Simulation summary

vdW-DF-cx run on NbNi in P21/m finished: DOS within ~0.2 eV of EF = 1.093 states/eV per atom, average electron speed at the Fermi level = 2.975 10⁵ m/s
r2SCAN run on SrAu5 in F-43m finished: dimensionless electron–phonon coupling λel-ph = 0.474, electron MFP at room temperature = 7.273 nm
MS2 run on WMoRhCu in Pmmm (remark: doubtful: it includes the strain energy of another functional's geometry) finished: heat of formation = 0.11 eV per atom
PBEsol run on RhCoNb10 in C2/m, +1.5% biaxial strain in the (100) plane finished: d_max from Co to its first coordination shell = 2.775 Å, relative change in the (100) interplanar spacing = -1.536 %
PBEsol run on PdRu in R-3m finished: phonon resistivity ρph perpendicular to c at room temperature = 15.48 μΩ-cm, phonon resistivity ρph parallel to c at room temperature = 11.29 μΩ-cm, dimensionless electron–phonon coupling λel-ph = 0.565, electron MFP at room temperature = 3.998 nm
HSE06 run on RbCO3 in R-3c finished: elastic constant C44 = 5.99 GPa, ν_VRH = 0.358, longitudinal wave velocity of the polycrystalline aggregate = 2.923 km/s, speed of sound (shear waves, polycrystal) = 1.375 km/s, elastic-constant Debye temperature TD = 167.5 K
r2SCAN run on Cu2LiSi in Fm-3m, at 15 GPa finished: mean atomic volume = 10.5 Å³ per atom [experiment: Cu2LiSi (Fm-3m) at ambient pressure: volume 12.04 Å³/atom (diffraction)]
WC run on Li2ZnSiS4 in I-42m finished: conduction-band effective mass = 0.27 m0